Calculated properties

| Compound | Space group | Case | experiment | Functional | Remark | Result |
|---|---|---|---|---|---|---|
| Mg2Co3Ga | P63/mmc | - | - | DFT-PBEsol | - | average volume per atom 13 A^3/atom |
| Ni5Sn | Cmmm | (100) slab, slab thickness = 7.3 Å | - | DFT-r2SCAN | - | magnetization M 0.3 Bohr magnetons per atom |
| Sc6Au5Ga | Cmmm | (010) slab, slab thickness = 21.4 Å | - | vdW-DF3-opt1 | doubtful: it includes the strain energy of another functional's geometry | surface energy σ 1.3 J m-2 |
| HfZr7C4N | R3m | - | - | DFT-r2SCAN | - | ΔH_f -1.0 eV per atom |
| Rh4NiAuGa2 | P4/mmm | Ge substituting for Ga (next to 4 Ni and 8 Rh), 1 in 8 | - | DFT-PBEsol | - | average DOS within approximately ±0.4 eV of the Fermi level 0.996 states/eV per atom; spin polarization near E_F -9.63 %; total magnetization of the cell 6.357 Bohr magnetons; largest local magnetic moment (spin contribution) 0.705 Bohr magnetons |
| HfTi2C3 | I4/mmm | - | - | DFT-PBEsol | - | c33 547.2 GPa; c44 166.1 GPa; VRH Poisson's ratio 0.209; longitudinal acoustic velocity (polycrystalline average) 7.908 km/s; S-wave velocity of the polycrystalline material 4.798 km/s; Debye temperature (elastic) 715.3 K |
| In4Al2P5Sb | P1 | Sn substituting for P (site 4 of 5), 1 in 10 | - | DFT-PBEsol | doubtful: the moment doesn't fit the electron count, so bands are partly filled on this k-mesh | total magnetization of the cell 0.550 Bohr magnetons; largest local magnetic moment (spin contribution) 0.091 Bohr magnetons |
| Ti3VMoC5 | Cm | - | - | DFT-r2SCAN | - | ρ_calc 5.896 g/cc; average nearest-neighbour interatomic distance 2.109 angstrom; unit-cell parameter a 9.583 angstrom; lattice constant b 4.297 angstrom; lattice constant c 6.768 angstrom; conventional unit cell angle β 134.9 deg |
| fluorite CaF2 | - | - | band gap 12.5 eV | DFT-HSE06 | - | theoretical VBM–CBM gap 9.3 eV |
| Mg4AgCu | I422 | (100) surface, 6.5 Å film | - | DFT-HSE06 | doubtful: it includes the strain energy of another functional's geometry | surface energy σ 1.0 J m-2 |
| Ni7GaP2 | I4/mmm | - | - | DFT-HSE06 | - | theoretical VBM–CBM gap 0.0 eV |
| Mo2AsP | P-6m2 | Mo-site W, 1/18 substitution | - | r2SCAN+rVV10 | - | average DOS within approximately ±0.4 eV of the Fermi level 0.419 states/eV per atom |
| AlGaPSb | Pm | - | - | vdW-DF2 | - | longitudinal acoustic velocity (polycrystalline average) 4.869 km/s; S-wave velocity of the polycrystalline material 2.911 km/s; Debye temperature (elastic) 320.2 K |
| PdCu5 | Cmmm | Cu-site Ag (site 1 of 3), 1/30 substitution | - | DFT-r2SCAN | - | unit-cell parameter a 3.727 angstrom; lattice constant b 10.64 angstrom; lattice constant c 3.701 angstrom; ⟨d_NN⟩ (dopant site, 12-fold coordination) 2.657 angstrom; relative change in volume per atom 1.366 % |
| Hf2TiS3Se3 | R3 | - | - | CAM-B3LYP | - | theoretical VBM–CBM gap 3.6 eV |
| Fe5Ir | Cmmm | (100) slab, slab thickness = 8.1 Å | - | DFT (LDA) | - | average DOS within approximately ±0.2 eV of the Fermi level 1.175 states/eV per atom; spin polarization near E_F -2.88 %; largest local magnetic moment (spin contribution) 2.625 Bohr magnetons |
| RbBaBr3 | Pmmn | (100) slab, slab thickness = 4.9 Å | - | HSE12s | - | theoretical E_g^dir 5.191 eV |
| VMo4 | R-3m | (0001) slab, slab thickness = 17.9 Å | - | DFT-r2SCAN | - | average DOS within approximately ±0.2 eV of the Fermi level 0.696 states/eV per atom |
| CaPtP | P63/mmc | (11-20) slab, slab thickness = 8.0 Å | - | DFT-r2SCAN | - | average nearest-neighbour interatomic distance 2.514 angstrom; slab thickness d between the centres of the outermost atoms 6.364 angstrom; minimum interatomic distance 2.252 angstrom |
| Fe2PtNi | I4/mmm | (100) surface, 7.3 Å film | - | EAM (force field) | - | surface energy σ 2.3 J m-2 |
| Ti3C2N | Immm | - | - | DFT-r2SCAN | - | ΔH_f -1.4 eV per atom |
| Ti5Ge3O | P63/mcm | neutral Ge vacancy, 36-atom host supercell, chemical potentials taken from the elemental phases | - | DFT (LDA) | doubtful: it includes the strain energy of another functional's geometry | defect formation energy 3.8 eV |
| Pd8SnAs2 | P-1 | - | - | DFT-r2SCAN | - | unit-cell parameter a 4.801 angstrom; lattice constant b 5.714 angstrom; lattice constant c 7.266 angstrom |
| ScZrZn2 | Cmcm | (010) slab, slab thickness = 14.0 Å | - | DFT-r2SCAN | - | work function φ 4.0 eV |
| M-YTaO4 | - | - | b = 10.922 Å (powder X-ray diffraction, on the paper's own axes) | DFT-r2SCAN | - | unit-cell parameter a 6.989 angstrom; lattice constant b 10.97 angstrom; lattice constant c 5.059 angstrom; conventional unit cell angle β 130.6 deg |
| Ti10CuSb5 | C2 | Zr substituting for Ti (6-fold site), 1 in 20 | - | DFT (LDA) | - | average DOS within approximately ±0.4 eV of the Fermi level 1.007 states/eV per atom |
| LiW15 | R-3m | dopants on mutually distant sites | - | MACE-MPA-0 (machine-learned potential) | - | pair binding energy (negative = bound) -0.026 eV |
| CsCuCdSe2 | C2/m | neutral Cd vacancy, 30-atom host supercell | - | r2SCAN+D4 | - | theoretical maximum gap around the Fermi energy 1.101 eV; theoretical occupied-unoccupied gap 1.101 eV |
| KTiPSe5 | C2/m | (110) slab, slab thickness = 13.5 Å | - | DFT-r2SCAN | - | theoretical E_g^dir 1.211 eV |
| Ag4In | R-3m | - | - | HSE12s | - | theoretical VBM–CBM gap 0.0 eV |
| Y2Ni2Ga | Immm | - | - | r2SCAN+rVV10 | - | average DOS within approximately ±0.2 eV of the Fermi level 0.620 states/eV per atom |
| MgRuAs | Pnma | - | - | DFT-HSE06 | - | average DOS within approximately ±0.4 eV of the Fermi level 0.358 states/eV per atom |